Ag2IBr [P4/nmm, #129] | PET-MAD-S 1.6 (machine-learned potential) | formation enthalpy -0.46 eV per atom
LaNbO4 (lanthanum niobate) [P-4m2, #115] | r2SCAN+D3(BJ)-ATM | formation enthalpy -3.08 eV per atom
CsCl-type ScAg | SevenNet-l3i5 (machine-learned potential) | formation enthalpy -0.29 eV per atom [experimental value: formation enthalpy = -52.5 kJ/mol, or -0.272 eV/atom]
Nb3V3SnGe [Pmm2, #25] | PW91 (remark: doubtful: it includes the strain energy of another functional's geometry) | formation enthalpy -0.14 eV per atom